Crystal	Symmetry	Theory	Bulk modulus [GPa]	measured
rhombohedral Rb3KLi2Fe2F12	R3m	r²SCAN	46	-
orthorhombic Hf3Pd	Cmcm	r²SCAN	127	-
cubic Cs3Bi	Fm-3m	r²SCAN+rVV10	12	-
cubic Sm2Zr2O7	Fd-3m	r²SCAN	178	bulk modulus 173 GPa (ultrasonic pulse-echo)
tetragonal PtTiO4	I41md	r²SCAN+U	247	-
hexagonal Zr6CoSn2	P-62m	r²SCAN	115	-
V2CSb	P63/mmc	r²SCAN	152	-
tetragonal Mg4MnTe4S	I-4	r²SCAN+rVV10	43	-
tetragonal CaSnTe2	P4/mmm	r²SCAN+rVV10	44	-
monoclinic Fe2Co	C2/m	r²SCAN	196	-
Pt3Ge2	Cmcm	r²SCAN	188	-
La2Gd2Cu2MnO10	P21/c	r²SCAN+U	146	-
Na9RhSi6O18	Pc	r²SCAN+rVV10	107	-
tetragonal Ta3Nb3V2Ir8Ge8	P-4	r²SCAN	208	-
tetragonal TaW	P4/nmm	r²SCAN	254	-
rhombohedral Mg4ZrN3	R-3m	r²SCAN	88	-
Mo4N3H	P63/mmc	GGA-PBEsol	351	-
rhombohedral Cu3VSeS3	R3m	r²SCAN+rVV10	48	-
MgMn4S5	R-3m	r²SCAN	83	-
TlPO3	Pnma	r²SCAN+rVV10	30	-
Mn3Co4Ge	I4/mmm	r²SCAN	206	-
TlCuCd2Sb2Se4S2	I-4	r²SCAN	26	-
IrSiSe3	P-31m	r²SCAN+rVV10	42	-
PdSbTe	P213	r²SCAN+rVV10	91	-
rhombohedral Sc2MgIr2Sb2	R-3m	r²SCAN	89	-
cubic CaYPd6B	F-43m	r²SCAN	139	-
Bi2FeGaO6	P1	r²SCAN+U	82	-
Sm3IrO7	P212121	r²SCAN	130	-
orthorhombic MgRhB4	Cmmm	LDA	223	-
orthorhombic (NO)(BF4)	P212121	r²SCAN+rVV10	18	-
MgZnSi2As4	I-4	r²SCAN	71	-
monoclinic LaAgRu4O12	C2/m	r²SCAN	110	-